Simulation summary

| Crystal | Symmetry | System | Functional | Remark | Result | experiment |
|---|---|---|---|---|---|---|
| Ba2GaTaO6 | P4/mmm | - | GGA-PBE | - | static dielectric constant 83.5 | - |
| ordered Ta0.6Nb0.4C | R-3m | -0.5% isotropic strain within the (0001) plane | PET-MAD-S 1.6 (machine-learned potential) | - | volume per atom 11.1 Å³/atom | - |
| Pt2Ge | Pnma | - | r²SCAN | - | density of states within about 0.4 eV of the Fermi energy 0.223 states/eV per atom | - |
| Sn2HfRuO6 | C2/m | - | LAK | doubtful: it includes the strain energy of another functional's geometry | formation enthalpy -1.94 eV/atom | - |
| Co2Pt2PdNi | C2/m | +1% biaxial strain in the (001) plane | WC | - | density of states within about 0.2 eV of the Fermi energy 1.116 states/eV per atom; spin polarization near the Fermi level -59.56 %; maximum site-projected spin moment 1.973 μ_B | - |
| BaPbZr2O6 | I4mm | - | GGA-PBEsol | without LO-TO splitting | ω_max(Γ) 799 1/cm | - |
| B2 AuZn | Pm-3m | - | GGA-PBEsol | - | volume per atom 15.3 Å³/atom | volume = 15.58 Å³/atom (diffraction) |
| In6SbAs5 | P3m1 | - | SCAN | - | calculated band gap 0.00 eV | - |
| SnZn2S3 | P3m1 | - | HSE06@PBE | - | calculated direct band gap 1.589 eV | - |
| K3Cl2I | P-6m2 | external pressure of 4 GPa | WC | - | average electron effective mass 0.44 m_0 | - |
| MgSiP2 | I-42d | at the lattice parameters of MgSiAs2 | GGA-PBEsol | - | static dielectric constant 12.6 | - |
| PdRh3 | Pm-3m | - | GGA-PBEsol | - | bulk modulus B0 271 GPa | - |
| VZrS2Se2 | P-3m1 | - | GGA-PBE | - | density of states within about 0.2 eV of the Fermi energy 0.422 states/eV per atom; spin polarization near the Fermi level 64.59 %; maximum site-projected spin moment 1.313 μ_B | - |
| InAl2P3 | Pmm2 | - | r²SCAN | - | calculated band gap 1.79 eV | - |
| CaCN2 | R-3m | - | r²SCAN | - | harmonic mean of the directional hole effective masses 0.868 m_0 | - |
| MnAg | R-3m | - | GGA-PBEsol | not the ground state | density of states within about 0.2 eV of the Fermi energy 0.807 states/eV per atom; ⟨vF⟩ 3.915 10⁵ m/s; spin polarization near the Fermi level -54.81 %; maximum site-projected spin moment 3.469 μ_B | - |
| ZrTa3AlC5 | R3m | -0.75% uniaxial strain along [0001] | LDA | - | mean strain normal to the load axis 0.167 % | - |
| KMgAs | P4/nmm | - | GW (G0W0@LDA) | - | calculated direct band gap 1.696 eV | - |
| SbScSe2Te | R3m | - | r²SCAN | - | calculated direct band gap 0.700 eV | - |
| BaZrO3 | I4/mcm | - | LDA | - | average electron effective mass 0.50 m_0 | - |
| HfZr2TiS8 | R3m | - | GGA-PBEsol | - | formation enthalpy -1.28 eV/atom | - |
| TiAl | Pnma | - | PW91 | - | formation enthalpy -0.39 eV/atom | TiAl (P4/mmm): formation enthalpy = -72.81 kJ/mol |
| spinel ZnGa2O4 | Fd-3m | under uniaxial strain of +2.4% in the [111] direction | GFN1-xTB (tight binding) | - | volume per atom 11.8 Å³/atom | - |
| B12PbSi | P4/mmm | - | GGA-PBE | - | volume per atom 10.4 Å³/atom | - |